{"compound": "ZrSnPtS6", "space_group": "P3m1", "system": "-0.5% biaxial strain in the (0001) plane", "method": "DFT-LDA", "conduction-band effective mass [m₀]": 0.54}
{"compound": "CmPt2", "space_group": "Fd-3m", "system": "-1% axial strain in the [111] direction", "method": "GGA-PBEsol", "lattice parameter a [Å]": 7.618, "mass density [g/cm3]": 19.15, "mean NN distance [Å]": 2.834, "shortest Pt–neighbor distance in the first coordination shell [Å]": 2.682, "distance from platinum to the furthest atom in its first coordination sphere [Å]": 2.705, "average Poisson strain [%]": 0.277}
{"compound": "hafnium zirconium sulfide Hf5ZrS3", "space_group": "R3", "method": "GGA-PBEsol", "bulk modulus B [GPa]": 142}
{"compound": "SnHgZnTe3", "space_group": "I4mm", "system": "at 1 GPa", "method": "AM05", "N(E) within ~0.2 eV of EF [states/eV per atom]": 0.357}
{"compound": "tin niobium platinum selenide SnNbPt2Se8", "space_group": "P2/m", "method": "rVV10", "remark": "without LO-TO splitting", "ω_max(Γ) [cm⁻¹]": 220}
{"compound": "B20 RuGe", "method": "MS1", "cell volume per atom [Å^3/atom]": 14.1}
{"compound": "IrCoZnGa intermetallic", "space_group": "F-43m", "method": "PET-OMat-S (machine-learned potential)", "arithmetic mean of the Voigt and Reuss shear moduli [GPa]": 74.68, "Hill Young's modulus EH [GPa]": 197.6, "elastic tensor component C11 [GPa]": 254.6, "elastic tensor component C12 [GPa]": 151.7, "elastic tensor component C44 [GPa]": 95.85, "Poisson's ratio (Voigt–Reuss–Hill average)": 0.323}
{"compound": "A15 V3Ir", "space_group": "Pm-3n", "method": "PBEsol+DMFT", "largest local d moment surviving at long times in the paramagnet [Bohr magnetons]": 0.145, "largest instantaneous d-shell magnetic moment [Bohr magnetons]": 1.853, "quasiparticle mass enhancement": 1.233}
{"compound": "CuAgCdSiSe2Te2", "space_group": "Aem2", "method": "r²SCAN", "hole effective mass mh* harmonically averaged over directions [m₀]": 0.332, "energy per atom referenced to the C2 atomic arrangement [meV per atom]": 5.931}
{"compound": "LiCdBN2", "space_group": "I-4m2", "method": "AM05+U", "remark": "without LO-TO splitting", "ω_max(Γ) [cm⁻¹]": 1682}
{"compound": "S7O6F30", "space_group": "R-3", "method": "rVV10", "arithmetic mean of the Voigt and Reuss shear moduli [GPa]": 6.84, "Hill Young's modulus EH [GPa]": 17.27, "elastic tensor component C11 [GPa]": 20.05, "elastic tensor component C12 [GPa]": 4.33, "elastic tensor component C13 [GPa]": 5.77}
{"compound": "α-quartz germania", "space_group": "P3121", "system": "-3% strain along the [0001] axis, no transverse cell relaxation", "method": "GGA-PBEsol", "conduction-band effective mass [m₀]": 0.40}
{"compound": "Ta2Ag intermetallic", "space_group": "Fmmm", "method": "SG4", "cell volume per atom [Å^3/atom]": 17.3}
{"compound": "Sn3Si4Ge7", "space_group": "R3m", "system": "R3m-ordered, unlike-pair fraction 29%", "method": "GGA-PBEsol", "formation energy [eV per atom]": 0.08}
{"compound": "strontium manganese iron oxide Sr3MnFeO7", "space_group": "I4mm", "method": "GGA-PBEsol", "total magnetic moment per atom [μB per atom]": 0.54}
{"compound": "Nb2MoAl12 intermetallic", "space_group": "Cm", "system": "-1% axial strain in the [010] direction", "method": "GGA-PBEsol", "cell volume per atom [Å^3/atom]": 16.4}
{"compound": "InAl4N2P3", "space_group": "R3m", "method": "r²SCAN", "remark": "doubtful: the gap is so narrow that the bands may be inverted", "conduction-band effective mass [m₀]": 0.15}
{"compound": "Co8Al intermetallic", "space_group": "I4/mmm", "method": "GGA-PBEsol", "formation energy [eV per atom]": -0.10}
{"compound": "barium strontium magnesium germanide Ba4Sr3MgGe4", "space_group": "Pm", "method": "GGA-PBEsol", "formation energy [eV per atom]": -0.54}
{"compound": "CdNiOS", "space_group": "P4/nmm", "method": "GGA-PBEsol", "N(E) within ~0.2 eV of EF [states/eV per atom]": 0.522}
{"compound": "lead magnesium sulfide Pb2MgS3", "space_group": "I4/mmm", "system": "using the Pb2CdS3 cell parameters", "method": "EV93", "theoretical min. direct gap [eV]": 1.768}
{"compound": "strontium manganese nickel germanide SrMnNiGe2", "space_group": "F222", "system": "I-4m2 configuration", "method": "r²SCAN", "total magnetic moment per atom [μB per atom]": 0.68}
{"compound": "ordered PbZnS0.5Te1.5", "space_group": "R3m", "method": "GGA-PBEsol", "formation energy [eV per atom]": -0.25}
{"compound": "titania", "space_group": "P41212", "method": "PET-MAD-S 1.6 (machine-learned potential)", "cell volume per atom [Å^3/atom]": 24.1, "expt.": "TiO2 (P42/mnm): volume = 10.41 Å³/atom (diffraction)"}
{"compound": "HfZr2VN4", "space_group": "Cm", "system": "-0.75% uniaxial strain along [100]", "method": "HSE", "total magnetic moment per atom [μB per atom]": 0.00}
{"compound": "BaSrBi2O6", "space_group": "Cm", "method": "HSE", "theoretical min. direct gap [eV]": 1.785, "optical transition energy (median) [eV]": 4.905}
{"compound": "Mn3Pt7 intermetallic", "space_group": "C2/m", "system": "-1% axial strain in the [010] direction", "method": "GGA-PBEsol", "cell volume per atom [Å^3/atom]": 14.4}
{"compound": "Zr3TiO8", "space_group": "P-43m", "method": "DFT-LDA", "hole effective mass mh* harmonically averaged over directions [m₀]": 2.173}
{"compound": "RuRhCo2Al4 intermetallic", "space_group": "I4/mmm", "system": "biaxially strained by +0.75% in the (001) plane", "method": "r²SCAN", "out-of-plane strain ε⊥ for the (001) orientation [%]": -0.471}
{"compound": "VTaSiC3", "space_group": "P3m1", "system": "+0.5% axial strain in the [1-100] direction", "method": "GGA-PBEsol", "theoretical energy band gap [eV]": 0.00}
{"compound": "strontium bismuth oxide Sr4Bi2O", "space_group": "I4/mmm", "method": "mBEEF", "formation energy [eV per atom]": -1.60}
{"compound": "V7Cu intermetallic", "space_group": "I4/mmm", "method": "DFT-LDA", "N(E) within ~0.2 eV of EF [states/eV per atom]": 1.235}